DFT results

Within WC, tetragonal Rb2FBr in P4/mbm, tetragonal (-1% uniaxial strain along [100]) is found to have an atomic volume of 29.3 Å3/atom. Measurements on unstrained CuS2 (Pa-3) find a volume of 16.17 Å³/atom (diffraction). CuS2 in Pa-3 (-3% uniaxial strain along [111]) was studied in DFT-r2SCAN, where its atomic volume equals 15.9 Å3/atom. MoVN2 in Pmm2 was studied in DFT-r2SCAN, where its atomic volume equals 9.3 Å3/atom. Within DFT-PBEsol, cubic AgCu2Al in F-43m, cubic is found to have an atomic volume of 13.5 Å3/atom. monoclinic HfZr2N3 in P2/m, monoclinic was studied in SevenNet-0 (machine-learned potential), where its atomic volume equals 12.1 Å3/atom. Within SevenNet-0 (machine-learned potential), AuNiSe2 in Amm2 (at 1.5 GPa) is found to have an atomic volume of 21.6 Å3/atom. trigonal Cd3HgS4 in P3m1, trigonal was studied in DFT-r2SCAN, where its atomic volume equals 25.6 Å3/atom. trigonal GeSi3 in P3m1, trigonal (-1.5% biaxial strain in the (0001) plane) was studied in GFN1-xTB (tight binding), where its atomic volume equals 22.1 Å3/atom. trigonal In3AlGa2P3As3 in P31c, trigonal was studied in MACE-MPA-0+D3(BJ) (machine-learned potential), where its atomic volume equals 24.3 Å3/atom. Ta3WC4 in C2/c was studied in DFT-PBE, where its atomic volume equals 11.0 Å3/atom. monoclinic Ta3Mo2VC6 in Pm, monoclinic (-4.5% biaxial strain in the (100) plane) was studied in DFT-PBE, where its atomic volume equals 10.1 Å3/atom. Measurements on unstrained TiO2 (P42/mnm) find a volume of 10.41 Å³/atom (diffraction). Within Buckingham (force field), orthorhombic TiO2 (titania) in Pnma, orthorhombic (-4.5% biaxial strain in the (001) plane) (remark: doubtful: it relaxed to a cell whose proportions differ from the given one's by over 8%) is found to have an atomic volume of 16.3 Å3/atom. Within MACE-MPA-0 (machine-learned potential), tetragonal InSe (indium monoselenide) in I4/mcm, tetragonal is found to have an atomic volume of 29.3 Å3/atom. In3GaP4 in P-43m (-1% uniaxial strain along [111]) was studied in PET-MAD-S 1.6 (machine-learned potential), where its atomic volume equals 24.1 Å3/atom. Measurements on unstrained MoTe2 (P63/mmc) find a volume of 24.96 Å³/atom (diffraction). Within DFT (LDA), 2H-molybdenum ditelluride in P6_3/mmc, hexagonal (+2% biaxial strain in the (0001) plane) is found to have an atomic volume of 24.4 Å3/atom. BaFe2PAs in I4mm was studied in DFT-PBEsol, where its atomic volume equals 18.0 Å3/atom. In experiments on Hf (P63/mmc), the volume is 22.38 Å³/atom (diffraction). hcp hafnium in P6_3/mmc, hexagonal was studied in DFT-PBEsol, where its atomic volume equals 21.5 Å3/atom. Within DFT (LDA), cubic Sr2TiMnO6 in Fm-3m, cubic (-1.2% biaxial strain in the (001) plane) is found to have an atomic volume of 10.8 Å3/atom. Ni3Ga in Pm-3m was studied in RPBE, where its atomic volume equals 11.8 Å3/atom. tetragonal Sr2ZrNbO6 in P4/mmm, tetragonal (at 4 GPa) was studied in DFT-PBE, where its atomic volume equals 13.6 Å3/atom. As measured, unstrained Sb (R-3m) has a volume of 29.96 Å³/atom (4 K, diffraction). rhombohedral antimony in R-3m, rhombohedral (-2% biaxial strain in the (0001) plane) was studied in PBE+D3, where its atomic volume equals 30.8 Å3/atom. Within MACE-MPA-0 (machine-learned potential), orthorhombic Mg2Cu2SiGeO8 in Imm2, orthorhombic (+1.2% biaxial strain in the (100) plane) is found to have an atomic volume of 10.4 Å3/atom. Within SevenNet-0 (machine-learned potential), MgPtO2 in R-3m (+2% uniaxial strain along [11-20]) is found to have an atomic volume of 11.8 Å3/atom. tetragonal BaFeCoAs2 in I-4m2, tetragonal (+1.2% biaxial strain in the (100) plane) was studied in MACE-MPA-0 (machine-learned potential), where its atomic volume equals 20.0 Å3/atom.